DFT results

PBE0-1/3 predicts that Rb2CaMgF6 [Fm-3m] has a calculated direct band gap of 10.95 eV.
DFT-HSE06 predicts that Al3GaSb3As [Pmm2] has a calculated direct band gap of 1.237 eV.
DFT-PBEsol gives Sr2GaPO6 [Fm-3m] a calculated direct band gap of 1.121 eV.
DFT-HSE06 predicts that periclase (MgO) has a calculated direct band gap of 6.521 eV. In experiments on it, the band gap is 7.8 eV.
DFT-HSE06 predicts that Mg3BN3 [P4/mmm] has a calculated direct band gap of 1.592 eV, a VRH shear modulus G of 57.46 GPa, a VRH-averaged elastic modulus E of 149.5 GPa, a c11 of 292.9 GPa, a c12 of 17.65 GPa and a c13 of 53.64 GPa.
DD-r2SCANH predicts that the yttrium gallium aluminum nitride YGaAl2N4 [Pmm2] (at the lattice parameters of ScGaAl2N4) has a calculated direct band gap of 4.281 eV.
r2SCAN+D3(BJ) gives SnCd4GeO8 [C2/m] ((010)-plane biaxial strain: +1.5%, cell clamped out of plane) a calculated direct band gap of 0.802 eV.
DFT-HSE06 gives fluorite-type BaBr2 [Fm-3m] a calculated direct band gap of 5.940 eV.
DFT-HSE06 gives MgPbSSe [R3m] a calculated direct band gap of 1.751 eV.
DFT-r2SCAN gives the francium sodium gallium fluoride Fr2NaGaF6 [Fm-3m] a calculated direct band gap of 6.650 eV.
SCAN0 predicts that Cs2MgH4 [I4/mmm] has a calculated direct band gap of 5.221 eV.
PBE0 gives LuCsSeTe [R3m] a calculated direct band gap of 3.264 eV.